Simulation summary

Ga₃IrBa (space group Imma) | RPBE | H adsorption energy (RPBE) -0.262 eV | RPBE-calculated ΔE_ads(H) − ΔE_ads(CO) 0.69 eV
BiPbZnAs (space group R3m) | RPBE (remark: relaxed again to a volume 10% larger than its try's) | E_ads of COOH (RPBE) -0.38 eV
Al₁₆Ga₁₆SbAs₃₁(010) slab (space group Fmm2) | r²SCAN | surface energy σ 0.78 J/m²
PdSr₂Ge (space group Amm2) | r²SCAN | crystal density 5.07 g/cm³ | signed distance to the hull of all other phases (positive above) 50 meV atom⁻¹ | cohesive energy 3.56 eV/atom | density of states at the Fermi level 0.51 per eV per atom
FeYBa₂O₅ (space group P2₁/c) | r2SCAN+U | shear modulus G 41 GPa | elastic modulus (E) 106 GPa
CrFe₄LaSr₄O₁₅ (space group Cm) | r²SCAN (remark: with most of the surface rearranged) | elongation of the equilibrium crystal shape 1.01 | particle flatness (Wulff model) 1.067 | area fraction of the dominant facet family in the Wulff shape 18 % | average surface energy of the equilibrium crystal shape 1.16 J/m² | formation energy at a particle size of 5 nm -2.368 eV/atom | sphericity of the equilibrium crystal shape 0.95
SrSn(PO4)2 (space group C2/c) | HSE06 | calculated E_gap 5.87 eV; vs experiment: SrSn(PO4)2 (phase not stated): optical gap = 3.76 eV (UV absorption edge, UV-Vis absorption)
spinel CdCr2O4 (space group Fd-3m) | r²SCAN (remark: the magnetic order is undecided) | magnetization M 0.00 μ_B/atom
Zr₂Hf₅N₂ (space group C2/m), Bᵢ | r²SCAN | binding energy (BE) of one additional B atom 1.43 eV | ΔV on adding one B atom 6.0 Å3 | total magnetic moment of the cell with one extra B atom relative to the pristine cell 0.00 μB
Cu8Mg4Ge4Te15Cl (space group Cm) | HSEsol (remark: the magnetic order is undecided) | maximum local magnetic moment 0.19 μB | magnetisation μ_0M 0.01 T
SnRu₆Sc₅ (space group Cmmm), species: O2 | r²SCAN | exothermicity of the O₂ uptake reaction 11.54 eV per molecule | O₂ uptake by weight in the first reaction step 3.8 %
diamond cubic Si (space group Fd3̄m) | r²SCAN | bulk modulus K 97 GPa; vs experiment: bulk modulus = 97.9 GPa (diamond, isothermal)
La3Au3Bi4 (space group I-43d), (111) surface | r²SCAN | surface energy σ 0.87 J/m²
Sc₄AsTe₃ (space group Cmmm), neutral Va_Te | r²SCAN | change in total supercell magnetisation on introducing a vacancy 0.00 μB
ThPbN (space group P4/nmm) | HSE06 (on a learned potential's structures, which DFT didn't relax again where its forces were small, with any size correction from that potential's own relaxations, and in HSE06's lattice) | HSE06 migration barrier of interstitial Cu along the lowest-energy path 0.892 eV
C40 CrSi2 (space group P6222) | r2SCAN+rVV10 | bulk modulus K 219 GPa; vs experiment: bulk modulus = 172 GPa (single crystal)